DFT results

We ran LDA on RbPb2Br5 (I4/mcm) and found that its cell volume per atom is 29.4 Å3/atom. In experiments on it, the volume is 32.05 Å³/atom (diffraction). When C1b MnNiSb is calculated with RPBE, the cell volume per atom is 17.7 Å3/atom. Measurements on MnNiSb (F-43m) find a volume of 17.35 Å³/atom (diffraction). We ran HSE06+D3 on Cs (Im-3m) and found that its cell volume per atom is 110.0 Å3/atom. As measured, it has a volume of 110.45 Å³/atom (5 K, diffraction). We ran vdW-DF3-opt2 on LaRu4P12 (Im-3) and found that its cell volume per atom is 15.6 Å3/atom. We ran r²SCANh on monoclinic K3GdF6 (P21/c, No. 14) and found that its cell volume per atom is 18.9 Å3/atom. When CsGeI3 (R3m) is calculated with r²SCAN, the cell volume per atom is 44.7 Å3/atom. As measured, it has a volume of 42.79 Å³/atom (293 K, diffraction). When orthorhombic dicalcium germanide (Pnma, No. 62) is calculated with OFR2, the cell volume per atom is 27.1 Å3/atom. Experimentally, Ca2Ge (P63mc) has a volume of 31.39 Å³/atom (diffraction). When tetragonal thorium oxyselenide (P4/nmm, No. 129) is calculated with r²SCAN+D4, the cell volume per atom is 19.1 Å3/atom. Measurements on it find a volume of 18.88 Å³/atom (100 K, diffraction). We ran revPBE on half-Heusler ErPdSb and found that its cell volume per atom is 24.0 Å3/atom. We ran HSEsol on aluminum antimonide and found that its cell volume per atom is 28.8 Å3/atom. In the lab, AlSb (F-43m) shows a volume of 28.86 Å³/atom (diffraction). We ran MS2 on CdIn2S4 (Fd-3m) and found that its cell volume per atom is 23.1 Å3/atom. Measurements on it find a volume of 22.48 Å³/atom (diffraction). When half-Heusler TiPtSn (F-43m, No. 216) is calculated with GGA-PBE, the cell volume per atom is 20.1 Å3/atom. Experimentally, TiPtSn (F-43m) has a volume of 19.48 Å³/atom (diffraction).